Simulation summary

Within LDA, CaMgGe2P4 [I-4] (in the unit cell of CaMgSi2P4) is found to have a calculated band gap of 0.66 eV.
Within SevenNet-0 (machine-learned potential), NbMn8Ru3 [P3m1] is found to have a bulk modulus of 229 GPa.
Within MS-PBEl, Hf5W4 [P-3m1] is found to have a density of states within about 0.2 eV of the Fermi level of 1.177 states/eV per atom.
Within r2SCAN, Fe7Ni [I4/mmm] is found to have a net moment of 2.48 μB/atom.
Hg3Mn4S3Te4 [R3m] was studied in PET-OMat-S (machine-learned potential), where its shear modulus (Hill average) equals 12.18 GPa, its Young's modulus (Hill average) equals 33.08 GPa, its elastic constant C11 equals 56.50 GPa, its elastic constant C12 equals 28.60 GPa, its elastic constant C13 equals 28.98 GPa and its elastic constant C33 equals 65.71 GPa.
Within PBEsol, TiPdNi4 [F-43m] is found to have an energy of formation of -0.35 eV/atom.
In the lab, unstrained Co (P63/mmc) shows a band gap of 0 eV (a metal, no gap). Within HSE06, Co [P4132] (-4.5% biaxial strain in the (110) plane, other dimensions held) is found to have a calculated band gap of 0.00 eV.
Within LAK, Ta2Ni7 [C2/m] is found to have a density of states within about 0.2 eV of the Fermi level of 0.666 states/eV per atom.
Within r2SCAN, Na2LaYSe4 [P2/m] is found to have an energy of formation of -2.01 eV/atom.
GdAuOSe [P4/nmm] was studied in PBEsol, where its lowest optical phonon at the zone centre (negative if imaginary) equals -70.53 cm⁻¹.
Within PET-OMat-S (machine-learned potential), Mg2Pt9Ir [P4/mmm] is found to have a volume of 15.5 Å³/atom.
Within r2SCAN, Mg2SiO4 [P-3m1] (uniaxial strain ∥ [1-100]: -1.5%) is found to have a mean transverse strain of 0.391 %.